Computed values

Q: What does rVV10 give for ScOBr (scandium oxybromide) [Pmmn]?
A: The cell volume per atom is 20 A^3/atom.
Measurements on it find a volume of 20.36 Å³/atom (293 K, diffraction).

Task: estimate the LDA result for Si substituting for Ti (12-fold site) in Ti5Se4 [I4/m] (1 in 15).
Answer: density of electronic states g(E) within roughly 0.4 eV on either side of the Fermi level 0.736 states/eV per atom

Task: estimate the MS-B86bl result for Pb2CdSe2Te [Immm].
Answer: density of electronic states g(E) within roughly 0.2 eV on either side of the Fermi level 0.036 states/eV per atom

Q: What does rev-vdW-DF2 give for Se3S5 [P1]?
A: The cell volume per atom is 26 A^3/atom.

Task: estimate the r²SCAN+rVV10 result for the (11-20) surface of CoRu₄Mo [P-6m2] (5.4 Å film).
Answer: computed E_gap 0.0 eV

Task: estimate the r2SCAN result for the (100) surface of Ba₄SbTe₂Cl [I4/mmm] (13.7 Å film).
Answer: conduction band minimum below the vacuum level 2.4 eV

Q: What does HSE06 give for a Mn_Cu center in stannite-type HgCu₂GeS₄ (1 in 8) (remark: doubtful: it includes the strain energy of another functional's geometry)?
A: The substitution energy E_sub is -0.1 eV.

Q: What does HSE06 give for a Br_Se center (site 1 of 3) in W₃TaS₂Se₆ [Pmm2] (1 in 12)?
A: The density of electronic states g(E) within roughly 0.4 eV on either side of the Fermi level is 0.169 states/eV per atom.